First-principles data

r²SCAN gives Pd<sub>2</sub>Tl<sub>2</sub>In (space group P-3m1) a bulk modulus of 78 GPa. r²SCAN gives WMo2Al8 (space group C2/m) a bulk modulus of 157 GPa. r²SCAN gives BaFe<sub>3</sub>Si<sub>3</sub> (space group P6<sub>3</sub>/m) a bulk modulus of 42 GPa. r²SCAN gives CaAs<sub>2</sub>O<sub>6</sub> (space group P-31m) a bulk modulus of 133 GPa. r²SCAN predicts that Be7 Sc1 Y1 (space group R-3m) has a bulk modulus of 99 GPa. r²SCAN gives LuGe (space group Cmcm) a bulk modulus of 92 GPa. r²SCAN+rVV10 predicts that K<sub>3</sub>Na<sub>2</sub>In<sub>4</sub>I<sub>9</sub> (space group Immm) has a bulk modulus of 17 GPa. r²SCAN predicts that BeCoAlO<sub>4</sub> (space group Pnma) has a bulk modulus of 240 GPa. r²SCAN predicts that Mg<sub>3</sub>TeO<sub>6</sub> (space group C2/c) has a bulk modulus of 134 GPa. r²SCAN gives BaZn<sub>2</sub>(AsO<sub>4</sub>)<sub>2</sub> (space group R-3) a bulk modulus of 67 GPa. r²SCAN gives marcasite-type NiSb<sub>2</sub> a bulk modulus of 96 GPa. r²SCAN+U+rVV10 predicts that CaCu<sub>3</sub>O<sub>4</sub> (space group Pm-3n) has a bulk modulus of 172 GPa. PBEsol gives SnSiO3 (space group P2/c) a bulk modulus of 40 GPa. PBEsol predicts that Mg<sub>12</sub>Hf<sub>11</sub>CrB<sub>47</sub>C (space group Cm) has a bulk modulus of 190 GPa. r²SCAN gives La<sub>2</sub>Pt<sub>4</sub>In<sub>3</sub> (space group Cmce) a bulk modulus of 115 GPa. r²SCAN gives CrNbO<sub>4</sub> (space group P-42<sub>1</sub>m) a bulk modulus of 226 GPa. As measured, CrNbO4 (alloy, P42/mnm) has a bulk modulus of 180 GPa. PBEsol predicts that CsNiV<sub>3</sub>O<sub>9</sub> (space group P-6c2) has a bulk modulus of 51 GPa. PBEsol gives Pb<sub>3</sub>Ti<sub>4</sub>O<sub>12</sub> (space group R-3) a bulk modulus of 45 GPa. r²SCAN+U predicts that K<sub>2</sub>Ba<sub>2</sub>Ni<sub>3</sub>TeO<sub>12</sub> (space group P-3m1) has a bulk modulus of 70 GPa. r²SCAN+rVV10 gives Mg<sub>3</sub>As<sub>2</sub> (space group I-42d) a bulk modulus of 53 GPa. r²SCAN+rVV10 predicts that Hf<sub>5</sub>Tl<sub>2</sub>Te<sub>2</sub> (space group I4/mmm) has a bulk modulus of 67 GPa. r²SCAN gives La<sub>3</sub>Zn<sub>3</sub>HfTaO<sub>12</sub> (space group Ia-3) a bulk modulus of 149 GPa. r²SCAN+rVV10 predicts that In<sub>2</sub>Al<sub>2</sub>SbAs<sub>3</sub> (space group C2) has a bulk modulus of 64 GPa. r²SCAN gives orthorhombic SiP<sub>2</sub> (space group Pnma) a bulk modulus of 24 GPa. When SiP2 (phase not stated) is measured, the bulk modulus is 128.4 GPa (298 K).